[r2SCAN+SOC] AlInTi2 [No. 123], (100)-plane biaxial strain: +0.8%: volume = 17.7 Å³/atom
[r2SCAN] Nb5CN4 [R-3m]: volume = 10.9 Å³/atom
[r2SCAN] VTi2Te4 [No. 2] (remark: doubtful: the cells may be in different spin or electronic states, so their differences needn't come from the stated change): volume = 25.1 Å³/atom
[PET-OMat-S (machine-learned potential)] Co3HfSi4 [No. 6] (remark: doubtful: it relaxed to a cell whose proportions differ from the given one's by over 8%): volume = 13.6 Å³/atom
[HSE06] Pb2CaS3 [No. 164]: volume = 25.6 Å³/atom
[rMS-RPBEl] Mg2PbSe2Te [No. 156]: volume = 25.6 Å³/atom
[r2SCAN] Au2Zn3Ga3 [R32]: volume = 15.9 Å³/atom
[rev-vdW-DF2] SnCl2 [No. 225]: volume = 27.3 Å³/atom; vs expt.: SnCl2 (Pnma): volume 26.49 Å³/atom (diffraction)
[r2SCAN] Sr4PBr5 [No. 12]: volume = 35.9 Å³/atom
[PET-OMat-S (machine-learned potential)] YTi2N3 [I4/mmm], -1% biaxial strain in the (001) plane: volume = 11.2 Å³/atom
[SevenNet-0 (machine-learned potential)] zinc blende BeS [No. 216]: volume = 14.5 Å³/atom
[rigid-ion Morse (force field)] Ti2ZrBa3O9 [No. 38], external pressure of 12 GPa: volume = 12.7 Å³/atom
[WC] rock salt HgTe [No. 225]: volume = 27.2 Å³/atom; vs expt.: HgTe (F-43m): volume 33.70 Å³/atom (diffraction)
[Stillinger-Weber (force field)] Hg2STe [Pmc21]: volume = 29.1 Å³/atom
[r2SCAN] ScB12 [Fm-3m], at 3 GPa: volume = 7.7 Å³/atom; vs expt.: ScB12 (Fm-3m) at ambient pressure: volume 7.80 Å³/atom (diffraction)
[MACE-MPA-0+D3(BJ) (machine-learned potential)] AlKTe2 [No. 84]: volume = 45.2 Å³/atom